Calculated properties

In experiments on ZnO (P63mc), the zone-centre LO phonon is 72 meV, or 581 cm⁻¹ (hexagonal, 300 K). When wurtzite ZnO (P63mc) is calculated with HSE06+D3 (remark: the highest of several in any direction), the wavenumber of the LO mode at the zone centre is 601 1/cm.
When CuPbAsS3 (Pmn21) is measured, the volume is 22.49 Å³/atom (diffraction). When CuPbAsS3 (No. 31) is calculated with HSE06+D3, the mean atomic volume is 21.4 Å^3/atom.
In experiments on BaSe (Fm-3m), a = 6.6 Å. We ran r2SCAN meta-GGA on rock-salt BaSe (Fm-3m) and found that its a-axis length is 6.668 Å.
In experiments on BaGa2Ge2O8 (P21/c), the volume is 15.61 Å³/atom (diffraction). When BaGa2Ge2O8 (P21/c) is calculated with r2SCAN0, the mean atomic volume is 15.6 Å^3/atom.
We ran revPBE on Bi2ZnB2O7 (Pba2) and found that its B0 is 76 GPa.
Measurements on Ag7AsS6 (P213) find a formation enthalpy of -201.9 kJ/mol, or -0.1495 eV/atom (powder, 298 K, EMF with solid electrolyte). We ran r2SCAN+rVV10 on argyrodite-type Ag7AsS6 and found that its formation enthalpy is -0.14 eV atom⁻¹.
Experimentally, MoCaO4 (I41/a) has a static permittivity of 9.5 (ceramic, microwave, sintered with Y2O3-Li2O aid at 775 C). We ran HSE06+D3 on scheelite-type MoCaO4 (No. 88) and found that its static εr is 10.7.
In the lab, AgAsSe2 (rocksalt (B1), Fm-3m) shows a band gap of 0.9 eV. When AgAsSe2 (No. 166) (on the r2SCAN structure) is calculated with LC-ωPBE, the computed Eg^dir is 4.97 eV.
When ZnNa2Ge2S6 (No. 9) is calculated with revTPSS, the a-axis length is 7.387 Å, the b lattice parameter is 12.432 Å, the unit cell dimension c is 11.551 Å and the angle between the a and c axes is 101.16 °.
Measurements on CdGeP2 (I-42d) find an electronic permittivity of 9.85 (chalcopyrite). We ran r2SCAN with independent particles and HSE06's gap on chalcopyrite CdGeP2 (on the r2SCAN structure) and found that its high-frequency dielectric constant is 10.1.
When Mo3KO9 (C2/m) is measured, the volume is 13.59 Å³/atom (diffraction). When red bronze Mo3KO9 (No. 12) is calculated with r2SCAN+U, the mean atomic volume is 13.8 Å^3/atom.
In the lab, HgF2 (Fm-3m) shows a formation enthalpy of -422.6 kJ/mol (fluorite (C1), 298.15 K). When fluorite-type HgF2 is calculated with HSE06 hybrid DFT, the formation enthalpy is -1.49 eV atom⁻¹.
Experiment gives LiSrBO3 (P21/c) an optical gap of 5.81 eV (powder, Gd-doped phosphor study, sol-gel, diffuse reflectance). When LiSrBO3 (P21/c) is calculated with HSE06+D3, the computed electronic band gap is 6.47 eV.
Experimentally, Cr5B3 (I4/mcm) has a volume of 9.91 Å³/atom (diffraction). When Cr5B3 (No. 140) is calculated with AM05, the mean atomic volume is 8.9 Å^3/atom.
We ran vdW-DF3-opt2 on zinc-blende BeS (No. 216) and found that its mean atomic volume is 14.3 Å^3/atom.
As measured, Li2GeO3 (Cmc21) has a = 9.634, b = 5.481, c = 4.843 Å (diffraction, on the paper's own axes). When Li2GeO3 (No. 36) is calculated with HSE06+D3, the a-axis length is 9.475 Å, the b lattice parameter is 5.378 Å and the unit cell dimension c is 4.790 Å.
In experiments on RbCl (Fm-3m), the volume is 35.60 Å³/atom (diffraction). We ran DFT (PBE) on B1 RbCl and found that its mean atomic volume is 37.6 Å^3/atom.
We ran SCAN on CuF (F-43m) and found that its formation enthalpy is -0.92 eV atom⁻¹.
In the lab, LaRhO3 (Pnma) shows a band gap of 1.6 eV. When LaRhO3 (Pnma) (on the r2SCAN structure) is calculated with r2SCAN0, the computed Eg^dir is 3.20 eV.
We ran optB88-vdW on Zn2MoO4(SeO3) (P21) and found that its a-axis length is 5.175 Å, its b lattice parameter is 8.361 Å, its unit cell dimension c is 7.279 Å and its angle between the a and c axes is 99.03 °.
Measurements on Al2Be3Si6O18 (P6/mcc) find a band gap of 8.9 eV (single crystal, 300 K, estimate from VUV reflection and luminescence excitation spectra). When beryl (Al2Be3Si6O18) is calculated with PBE0, the computed Eg^dir is 8.08 eV.
When RbBr (Fm-3m) is measured, the refractive index is 1.55 (rocksalt, single crystal). We ran r2SCAN0 on B1 RbBr (remark: of the electrons alone, at long wavelengths) and found that its refractive index n is 1.53 and its double refraction is 0.000.
When EuKGeS4 (No. 4) is calculated with PBE0, the site-resolved spin magnetic moment of Eu is 6.13 μ_B.
When EuSe2 (No. 140) is calculated with DFT (PBE), the formation enthalpy is -1.36 eV atom⁻¹.
As measured, Ag8GeS6 (Pna21) has a volume of 19.99 Å³/atom (diffraction). When Ag8GeS6 (Pna21) is calculated with DFT (PBE) (remark: it relaxed far from the starting structure), the mean atomic volume is 20.9 Å^3/atom.
As measured, V2Hf (Fd-3m) has a Poisson's ratio of 0.37 (300 K, ultrasonic), a C11 of 128 GPa (Laves C15, 200 K) and a C12 of 102 GPa (Laves C15, 200 K). When cubic Laves phase V2Hf is calculated with vdW-DF-cx, the isotropic shear modulus is 3.59 GPa, the tensile modulus (isotropic) is 10.7 GPa, the Poisson's ratio of a randomly oriented polycrystal is 0.489, the elastic modulus C11 is 163 GPa, the elastic modulus C12 is 152 GPa and the elastic modulus C13 is 152 GPa.
We ran DFT (PBEsol) on zircon-type VYO4 and found that its formation enthalpy is -3.10 eV atom⁻¹.
We ran HSE06 hybrid DFT on rock-salt SmS (Fm-3m) (4f electrons in the valence) and found that its site-resolved spin magnetic moment of Sm is 5.86 μ_B.
When cubic Mg2Ge is calculated with DFT (PBE), the mean atomic volume is 22.1 Å^3/atom.
We ran r2SCAN+D3 on cubic RbBH4 (No. 216) and found that its a-axis length is 6.865 Å.
As measured, Sr4V2O4(Se2O5)(SeO3)4 (Fdd2) has a volume of 14.90 Å³/atom (296 K, diffraction). When Sr4V2O4(Se2O5)(SeO3)4 (Fdd2) is calculated with LAK, the mean atomic volume is 15.2 Å^3/atom.
In experiments on CdTe (F-43m), the band gap is 1.45 eV (298 K). When CdTe is calculated with r2SCAN meta-GGA, the computed Eg^dir is 1.15 eV.